First-principles data

With SCAN, we obtain for Nb3WC2 in Cm (+1% uniaxial strain along [001]) a density of states within about 0.2 eV of the Fermi level of 0.391 states/eV per atom.
With vdW-DF-cx, we obtain for ordered Zr0.5Ti0.5SnS4 in P2/m a density of states within about 0.4 eV of the Fermi level of 0.182 states/eV per atom.
Calculations on GaAl2BN4 in Pmm2 with MACE-MPA-0 (machine-learned potential) yield a volume of 9.6 Å³/atom.
Calculations on stannic oxide in P3_121 with r2SCAN+D3(BJ)-ATM yield a mean electronic relative permittivity of 3.902 and a long-wavelength refractive index (mean over directions) of 1.976. When SnO2 (rutile, P42/mnm) is measured, the electronic permittivity is 3.92 (low temperature). When SnO2 (tetragonal, P42/mnm) is measured, the refractive index is 1.997 (293 K).
Calculations on AgCuSc2S4 in I-4 with WC yield a calculated band gap of 1.28 eV.
With DFT-PBEsol, we obtain for β-manganese dioxide ((001) in-plane biaxial strain of -0.5%) a density of states within about 0.2 eV of the Fermi level of 0.244 states/eV per atom, a largest spin moment on one atom of 2.419 μB, an energy relative to the unstrained cell of 0.731 meV/atom and a mean in-plane stress, positive in tension of -2.246 GPa. Experiment gives unstrained MnO2 (P42/mnm) an ordered moment of 2.34 μB (for Mn).
Calculations on HfZrNbN3 in I4mm ((110) in-plane biaxial strain of +2%) with DFT-r2SCAN yield a strain normal to the (110) plane of -0.744 %.
Calculations on Ta3V4ReO20 in Pm with PBE+U yield a largest spin moment on one atom of 0.990 μB.
With MACE-MPA-0 (machine-learned potential), we obtain for SnGe3Te4 in Cm a volume of 29.8 Å³/atom.
Calculations on ordered Hf0.75Zr0.25N in C2/m ((010) in-plane biaxial strain of -2%) with DFT-PBE yield a lattice constant a of 10.47 Å, a lattice constant b of 3.262 Å, a lattice constant c of 5.467 Å, a density of 12.34 g/cm³, a mean distance to the nearest neighbour of 2.222 Å and a shortest distance from N to its first shell of neighbours of 2.211 Å.
Calculations on BaPbZr2O6 in Amm2 ((001) in-plane biaxial strain of -1.2%) with DFT-PBEsol yield an energy relative to the unstrained cell of 3.858 meV/atom and a mean in-plane stress, positive in tension of -3.419 GPa.
Calculations on Co4PtGe in P-6m2 with DFT (LDA) yield a magnetic moment of 0.81 μB/atom.
With DFT-r2SCAN, we obtain for K2ZrMoS6 in P4/mmm (under an applied pressure of 6 GPa) (remark: doubtful) a density of states within about 0.2 eV of the Fermi level of 0.379 states/eV per atom.
Calculations on LAO in Imma with AM05 yield a volume of 10.9 Å³/atom. In the lab, LaAlO3 (Pm-3m) shows a volume of 11.11 Å³/atom (diffraction).
With HSE03, we obtain for aluminium tantalate in Cmc2_1 (+6.75% shear, axes [001] and [010]) a calculated smallest direct gap of 4.688 eV.
With DFT-PBEsol, we obtain for YLuO3 in R32 a calculated smallest direct gap of 4.204 eV.